Computed values

Al3PAs2 [I-4m2] | DFT (LDA) | lattice parameter a: 3.946 Å | cell length c: 16.70 Å | crystallographic density D$_x$: 3.343 g/cc | average nearest-neighbour interatomic distance: 2.406 Å | shortest interatomic distance: 2.378 Å
TiSi [Cmmm] | DFT (LDA) | electronic DOS in a window of about ±0.4 eV centered on the Fermi energy: 0.598 states/eV per atom
monoclinic Cu$_2$SnS$_3$, zinc replacing copper (site 1 of 2), dopant: Zn, 25% | DFT (r2SCAN) | lattice parameter a: 6.686 Å | cell length b: 11.55 Å | cell length c: 6.823 Å | average distance from the dopant site to its 4 nearest neighbors: 2.360 Å | per-atom volume change ΔV/V$_0$: 3.797 %
Mg$_2$CdZnO$_4$(11$\bar{2}$0) slab [P3m1], thickness t = 8.2 Å | DFT (LDA) | average nearest-neighbour interatomic distance: 1.932 Å | film thickness (nucleus to nucleus): 7.192 Å | shortest interatomic distance: 1.831 Å
TiPdGe(10$\bar{1}$0) slab [P$\bar{6}$2m], thickness t = 9.6 Å | DFT-PBEsol | electronic DOS in a window of about ±0.2 eV centered on the Fermi energy: 0.888 states/eV per atom
Au$_2$ZnSnTe$_4$ [I$\bar{4}$2m], aluminum replacing tin, 1 out of 4 | DFT-PBEsol | energy of substitution: -0.68 eV
hexagonal Ni$_3$Sn, neutral vacancy on the tin sublattice, in the tin-rich limit, using a cell of 24 atoms | SevenNet-l3i5 (machine-learned potential) | E$_f$: 2.62 eV
Ni2GaAl [Fm-3m] | DFT (r2SCAN) | lattice parameter a: 5.735 Å | crystallographic density D$_x$: 7.541 g/cc | average nearest-neighbour interatomic distance: 2.483 Å | shortest interatomic distance: 2.483 Å
TaVS$_5$ [Pmm2], 2D sheet, 2L | PBE+D3(BJ) (remark: doubtful) | work function: 5.83 eV
sylvite (KCl) | B3LYP | theoretical largest energy gap near the Fermi level: 6.965 eV | theoretical E$_{LUMO}$ − E$_{HOMO}$: 6.965 eV; vs experimental value: band gap = 8.68 eV (from Wannier series limit, n=1 and 2 lines, optical exciton series)
InGaSSe [R3m], 2D sheet, 1-layer | PBEsol+D3(BJ) | cleavage energy: 0.47 J m⁻²
InSbSe$_2$Te, 2D sheet | DFT-PBEsol (remark: doubtful) | ionization potential: 5.34 eV
rhombohedral Sb$_2$Te$_3$, 2D sheet, 1-layer | PBE+D3(BJ) | ionization potential: 4.89 eV
CrTiZrN$_3$(010) slab [Imm2], thickness t = 8.8 Å | DFT (r2SCAN) (remark: doubtful: it includes the strain energy of another functional's geometry) | E$_{surf}$: 1.26 J m⁻²
Zr$_3$CN$_2$(010) slab [Immm], thickness t = 6.9 Å | PET-MAD-S 1.6 (machine-learned potential) | E$_{surf}$: 1.66 J m⁻²
LuYGa$_2$O$_6$ [Imm2], chlorine replacing oxygen (next to 2 Ga and 1 Lu), dopant: Cl, 16.7% | optB88-vdW | theoretical largest energy gap near the Fermi level: 2.066 eV | theoretical E$_{LUMO}$ − E$_{HOMO}$: 0.000 eV
MgZn$_3$Ge$_2$Si$_2$N$_8$ [P1] | DFT (r2SCAN) | mean separation ⟨d⟩ between magnesium and its 4 closest neighbors: 2.077 Å
zinc-blende GaP [F-43m], neutral P-on-Ga antisite, 32-atom cell, Ga-rich | DFT-PBE | E$_f$: 3.51 eV
SnCuO$_2$ [P4mm], 2D sheet, 2L | PBE+D3(BJ) | electronic DOS in a window of about ±0.2 eV centered on the Fermi energy: 0.280 states/eV per atom
NiClI [R3m], 2D sheet, 2L | DFT (LDA) | theoretical VBM–CBM gap: 0.00 eV
InAlO$_3$ [R32] | DFT-PBEsol | lattice parameter a: 5.189 Å | cell length c: 13.61 Å | crystallographic density D$_x$: 5.961 g/cc | average nearest-neighbour interatomic distance: 1.973 Å | mean separation ⟨d⟩ between indium and its 6 closest neighbors: 2.179 Å
RuNiSi$_2$, (110)-oriented film, ca. 8 Å thick | DFT-PBEsol | electronic DOS in a window of about ±0.2 eV centered on the Fermi energy: 0.567 states/eV per atom
Fe$_5$Co$_4$Ni(110) slab [P4/mmm], thickness t = 7.9 Å | DFT (r2SCAN) | work function: 4.91 eV
SrBiO2I [Cmcm], (100) surface, 5.9 Å film | r2SCAN+D3(BJ) | ionization potential: 6.56 eV
MgZnTe$_2$(11$\bar{2}$0) slab [P3m1], thickness t = 6.6 Å | DFT (r2SCAN) | ionization potential: 5.84 eV
AgSe [F$\bar{4}$3m], neutral vacancy on the selenium sublattice, in the selenium-rich limit, using a cell of 32 atoms | DFT-PBE | E$_f$: 0.03 eV
CoPd(11$\bar{2}$0) slab [P$\bar{6}$m2], thickness t = 9.3 Å | DFT-PBE | work function: 4.26 eV
In3GaAl2Sb6 [Cm], neutral Sb vacancy (site 6 of 6), 36-atom cell, from the pure elements | DFT (r2SCAN) (remark: doubtful: it includes the strain energy of another functional's geometry) | E$_f$: 3.26 eV
LaAgAl$_3$(100) slab [I4mm], thickness t = 10.9 Å | PET-MAD-S 1.6 (machine-learned potential) | E$_{surf}$: 1.19 J m⁻²
Al$_3$GaO$_6$ [Cm] | HSE06@PBE | theoretical VBM–CBM gap: 5.70 eV; vs experimental value: Al3GaO6 (alloy, R-3c): band gap = 7.88 eV (film, XPS energy-loss onset)
BiSb3Te6 [Pm], sheet, 1 layer | PBE+D3(BJ) | cleavage energy: 0.45 J m⁻²
TiCrSb$_2$(10$\bar{1}$0) slab [P$\bar{3}$m1], thickness t = 7.0 Å | DFT-PBEsol | work function: 4.75 eV